Simulation summary

[r²SCAN+rVV10] WMo2Se2Te4 (space group P3m1): lattice constant a = 3.451 Å, lattice constant c = 21.49 Å
[HSE06+D3(BJ)] Hf2ZrNbS8 (space group Pm), nanosheet, 1 layer thick: theoretical band gap = 0.00 eV
[PBEsol] La6InAu11Ag3Ga9 (space group C222): lattice constant a = 6.210 Å, lattice constant b = 19.13 Å, lattice constant c = 10.55 Å
[PBEsol] Fe7Co2 (space group P-3m1), (10-10) facet, 3.4 Å thick: mean distance to the nearest neighbour = 2.264 Å, distance between the film's outermost nuclei = 2.381 Å, shortest distance between two atoms = 2.173 Å
[PBEsol] Mg3RhCu2In3 (space group P-62m) (remark: without LO-TO splitting): highest zone-center phonon frequency = 281 cm⁻¹
[PBEsol] CaMn2Sb2 (space group P-3m1), (11-20) surface, 6.3 Å film (remark: not the ground state): mean distance to the nearest neighbour = 2.630 Å, distance between the film's outermost nuclei = 4.698 Å, shortest distance between two atoms = 2.414 Å
[rMGGAC] ordered AlP0.875As0.125 (space group Amm2), neutral interstitial As, 32-atom supercell (remark: doubtful): theoretical widest gap near the Fermi level = 0.256 eV
[LDA] ordered W0.5Mo0.5S2 (space group Pc), nanosheet, 1 layer thick: mean electron effective mass = 0.39 electron masses
[rVV10+U] TaMo3Se4Te4 (space group Cm): density of states within about 0.4 eV of the Fermi level = 0.338 states/eV per atom
[HSE06] Ir3Ni (space group Pmmm), (110) surface, 4.4 Å film (remark: doubtful: it includes the strain energy of another functional's geometry): surface energy = 2.52 J/m²
[r2SCAN] LiC6 (space group P6/mmm), (10-10) surface, 7.5 Å film: surface energy = 3.98 J/m²
[PBEsol] IrPdGe2 (space group Pmn21), (100) facet, 7.3 Å thick: density of states within about 0.2 eV of the Fermi level = 0.542 states/eV per atom
[r2SCAN] Ta4Mo3 (space group C2/m), (100) facet, 5.1 Å thick: density of states within about 0.2 eV of the Fermi level = 0.970 states/eV per atom
[PBEsol] TbFe4Al8 (space group I4/mmm): density of states within about 0.4 eV of the Fermi level = 1.043 states/eV per atom, spin polarisation near the Fermi level = -59.32 %, largest spin moment on one atom = 5.929 μB
[r2SCAN] TaTe2, vanadium dopant on a Ta site in a sheet, 1 out of 12: lattice constant a = 3.712 Å, height between the outermost atoms = 3.640 Å, mean distance from the doped site to its 6 nearest neighbours = 2.774 Å, change in area per atom = 0.103 %
[HISS] YSc4Pd5 (space group P4/mmm): theoretical band gap = 0.00 eV
[r²SCAN+D3(BJ)] BaZnSn2 (space group C2/c), Ag dopant on a Zn site, 1 out of 8: density of states within about 0.4 eV of the Fermi level = 0.286 states/eV per atom
[HSE06] LaTl5S4 (space group C2/m): theoretical smallest direct gap = 1.954 eV
[LDA] Sn3SeTe2 (space group P-3m1), Cl substituting for Se, 1 in 4 (remark: doubtful: it includes the strain energy of another functional's geometry): substitution energy = -0.07 eV
[r²SCAN+rVV10] Ti2MnSe6 (space group C2/m): volume = 21.9 Å³ per atom
[AM05] CaPdAs2 (space group P21/m), neutral He in an interstitial position, 32-atom supercell, referenced to the pure elements (remark: doubtful: it includes the strain energy of another functional's geometry): formation energy = 1.14 eV
[SevenNet-l3i5 (machine-learned potential)] PbBiO2F (space group P21/m): formation energy = -1.58 eV per atom
[r2SCAN] MnCrF5 (space group C2/c), Ga dopant on a Mn site, 1 out of 4: theoretical widest gap near the Fermi level = 1.285 eV, theoretical gap between filled and empty levels = 0.044 eV
[OFR2] Mo4Se6TeS (space group P1) (remark: doubtful: it includes the strain energy of another functional's geometry): energy of mixing from Mo2Se3Te and Mo2Se3S in the P-1 structure = 2.271 meV/atom
[HLE17] RuPdGaAl (space group Pmmm): density of states within about 0.4 eV of the Fermi level = 0.328 states/eV per atom
[r²SCAN+rVV10] Li2Ba2ZrS5 (space group C2/m): mean electron effective mass = 0.56 electron masses
[PBEsol] zincblende LiBr, S dopant on a Br site, 1 out of 27: net spin moment of the cell = 1 μB, largest spin moment on one atom = 0.567 μB
[r2SCAN] Sc7Si2Te2 (space group Imm2): lattice constant a = 3.995 Å, lattice constant b = 13.82 Å, lattice constant c = 8.820 Å
[TASK] ZnN6 (space group P1), neutral Ag interstitial, 28-atom cell: net spin moment of the cell = 1 μB, largest spin moment on one atom = 0.192 μB
[HSEsol] Zr4WZn3 (space group P4/mmm), (110) facet, 4.7 Å thick: theoretical band gap = 0.00 eV
[r²SCAN+D3(BJ)] HfSe3 (space group P21/m): lattice constant a = 5.397 Å, lattice constant b = 3.723 Å, lattice constant c = 9.457 Å [experiment: a = 5.379 Å (295 K, powder X-ray diffraction, on the paper's own axes)]
[BEEF-vdW] TiFeSi (space group Pnma): density of states within about 0.4 eV of the Fermi level = 0.551 states/eV per atom